[WC] ScInGaN3 [P3m1], -0.8% biaxial strain in the (10-10) plane (remark: doubtful): hole mass (harmonic mean over directions) = 0.655 m_e
[LAK] orthorhombic TaWMo [Fmm2, No. 42], +3% strain along [100], no Poisson relaxation: density of states within about 0.2 eV of the Fermi level = 0.508 states/eV per atom, mean Fermi velocity = 6.639 10⁵ m/s
[PET-OMAD-S (machine-learned potential)] rhombohedral Zn3InAlO6 [R3m, No. 160], -2% isotropic strain within the (0001) plane: energy relative to the unstrained cell = 7.888 meV/atom, mean in-plane stress, positive in tension = -5.655 GPa
[rev-vdW-DF2] L12 LaSn3 [Pm-3m] (remark: doubtful): density of states within about 0.2 eV of the Fermi level = 0.556 states/eV per atom, mean Fermi velocity = 6.073 10⁵ m/s
[MACE-MPA-0 (machine-learned potential)] tetragonal KBi2TaO6 [P4mm, No. 99]: formation energy = -1.97 eV per atom
[GGA-PBEsol] orthorhombic WNiSi [Amm2, No. 38], P = 3 GPa: volume = 12.1 Å³ per atom
[PBE+D3(BJ)-ATM] hexagonal InGaAl2N4 [P-6m2, No. 187], P = 8 GPa: mean electron effective mass = 0.19 electron masses
[MACE-MPA-0 (machine-learned potential)] monoclinic Ti4Ni4GeSi3 [Pm, No. 6]: formation energy = -0.81 eV per atom
[PET-MAD-S 1.6 (machine-learned potential)] tetragonal YPd3Ge [P4mm, No. 99], +1% isotropic strain within the (001) plane: volume = 18.6 Å³ per atom
[GGA-PBEsol] Fe2CoCu [Pmmm]: density of states at the Fermi level = 0.908 states/eV per atom, mean Fermi velocity = 2.954 10⁵ m/s, largest spin moment on one atom = 2.396 μB
[LDA] tetragonal BaSrF4 [P4/mmm, No. 123]: calculated smallest direct gap = 6.737 eV
[HSE06] Sr2HfZrO6 [I4/m], -1% biaxial strain in the (110) plane: calculated band gap = 5.39 eV
[HSE06@PBE] trigonal YLuAl2O6 [P-3m1, No. 164], P = 5 GPa: calculated smallest direct gap = 6.177 eV
[LDA] In3Sn [Cmmm], -0.75% biaxial strain in the (010) plane (remark: without LO-TO splitting): highest zone-center phonon frequency = 121 cm⁻¹
[GGA-PBE] cubic Hf3ZrN4 [Pm-3m, No. 221]: formation energy = -1.73 eV per atom
[GGA-PBEsol] rhombohedral KLuS2 [R-3m, No. 166], -1.5% isotropic strain within the (10-10) plane: lowest optical phonon at the zone centre (negative if imaginary) = 105.7 cm⁻¹, mean electronic relative permittivity = 5.226, long-wavelength refractive index (mean over directions) = 2.286
[LDA] B1 ScAs (remark: without LO-TO splitting): highest zone-center phonon frequency = 254 cm⁻¹
[WC] tetragonal Cd2SeTe [P-4m2, No. 115], +3% isotropic strain within the (001) plane: energy relative to the unstrained cell = 6.645 meV/atom, mean in-plane stress, positive in tension = 1.162 GPa
[GGA-PBE] cubic Sr2MnFeO6 [Fm-3m, No. 225] (remark: doubtful): density of states within about 0.2 eV of the Fermi level = 0.257 states/eV per atom, spin polarisation near the Fermi level = 55.61 %
[r²SCAN] rhombohedral Li2ZrWO6 [R3, No. 146]: hole mass (harmonic mean over directions) = 2.270 m_e
[GGA-PBE] Li2Ga2S3Te, sheet, on the lattice of In2Ga2S3Te: mean distance to the nearest neighbour = 2.410 Å, height between the outermost atoms = 6.177 Å, mean distance from the Li site to its 4 nearest neighbours = 2.632 Å
[AM05] matlockite-type BaFCl [P4/nmm], +0.5% uniaxial strain along [110]: volume = 23.5 Å³ per atom [lab value: unstrained BaFCl (P4/nmm): volume 23.56 Å³/atom (diffraction)]
[PET-OMat-S+D3(BJ) (machine-learned potential)] trigonal HfSSe [P-3m1, No. 164], P = 8 GPa: lowest optical phonon at the zone centre (negative if imaginary) = 44.33 cm⁻¹
[GGA-PBE] MoReSe4, sheet, on the lattice of MoReS4: mean distance to the nearest neighbour = 2.518 Å, height between the outermost atoms = 3.684 Å, mean distance from the Se site to its 3 nearest neighbours = 2.537 Å
[SCAN] Ta2NbCN2 [Cm]: density of states within about 0.4 eV of the Fermi level = 0.220 states/eV per atom
[LDA] NbC [Fm-3m], on the lattice of HfC: density of states within about 0.2 eV of the Fermi level = 0.426 states/eV per atom, mean Fermi velocity = 7.229 10⁵ m/s
[rev-vdW-DF2] SnGeSe2 [P21/m]: hole mass (harmonic mean over directions) = 0.243 m_e
[GGA-PBEsol] tetragonal BaSrHfTiO6 [P4/nmm, No. 129], -1.5% isotropic strain within the (001) plane: energy relative to the unstrained cell = 7.879 meV/atom, mean in-plane stress, positive in tension = -6.310 GPa
[PET-OMat-S (machine-learned potential)] Hf [Fm-3m]: energy relative to the hcp structure = 78.74 meV/atom
[GGA-PBE] trigonal CuMnSe2 [P3m1, No. 156]: volume = 22.6 Å³ per atom
[GGA-PBE] tetragonal Ag2Se [I4/mmm, No. 139], -1% isotropic strain within the (001) plane: volume = 22.3 Å³ per atom [lab value: unstrained Ag2Se (P212121): volume 19.86 Å³/atom (290 K, diffraction)]
[r²SCAN] orthorhombic Ba2SrTi3O9 [Amm2, No. 38]: calculated band gap = 2.57 eV